## ZnSnO2 (Imma, #74)
rev-vdW-DF2 results
effective mass of electrons: 0.26 m0

## potassium tungstate (C2/m, #12), (001) in-plane biaxial strain of +1.6%
DFT (PBEsol) results
effective mass of electrons: 0.59 m0

## hafnium disulfide, atomically thin sheet, biaxially strained in plane by +0.75%
MS2 results
effective mass of electrons: 0.46 m0

## TaNbO5 (Pmc2_1, #26), +1.5% [010] uniaxial strain, lateral dimensions fixed
AM05 results
remark: doubtful
effective mass of electrons: 1.05 m0

## iron arsenic sulfide (P2_1/c, #14), (001) in-plane biaxial strain of -2.25%
r2SCAN meta-GGA results
effective mass of electrons: 2.01 m0

## titanium dioxide-II (Pbcn, #60), (100)-plane biaxial strain: +2%, cell clamped out of plane
DFT-LDA results
remark: doubtful
effective mass of electrons: 1.80 m0
observed: unstrained TiO2 (anatase, I41/amd): electron mass 1 m_e (single crystal)

## ordered Ba0.5Ca0.5ReH9 (P-3m1, #164)
DFT (PBE) results
effective mass of electrons: 1.56 m0

## InSe, sheet
rSCAN results
effective mass of electrons: 0.20 m0

## scandium niobate (Cmmm, #65), [100], [001] shear strain component = +3.6%
r2SCAN meta-GGA results
effective mass of electrons: 0.87 m0

## LaPbAlHfO6 (F-43m, #216)
DFT (PBE) results
effective mass of electrons: 0.85 m0

## GaBP2 (P-6m2)
DFT-LDA results
effective mass of electrons: 0.29 m0

## Sc2InN3 (P-3m1, #164), uniaxially strained by +2% along [0001]
r2SCAN meta-GGA results
effective mass of electrons: 0.53 m0

## strontium titanate (Pm-3m, #221), in the SrSnO3 lattice
DFT (PBE) results
effective mass of electrons: 0.65 m0
observed: SrTiO3 (Pm-3m): electron mass 1.5 mₑ (a cyclotron mass, at a low temperature, by quantum oscillations, on electron-doped single crystals)

## MgZn2O3 (P3m1, #156), at p = 16 GPa
DFT (PBE) results
effective mass of electrons: 0.23 m0

## ordered Sc0.5In0.5N (Cm, #8)
DFT (PBE) results
effective mass of electrons: 0.25 m0

## cubic barium titanate (Pm-3m, #221), (001) in-plane biaxial strain of +1%
DFT (PBEsol) results
effective mass of electrons: 0.59 m0
observed: BaTiO3 (P4mm): electron mass 6.5 m_e (n-type)